| compound | symmetry | functional | mean atomic volume [Å³ per atom] | measured |
|---|---|---|---|---|
| KAuO2 | Pmmm | DFT-r2SCAN | 16 | volume = 15.75 Å³/atom (diffraction) |
| Ca4Ni3C5 | #12 | DFT-r2SCAN | 15 | - |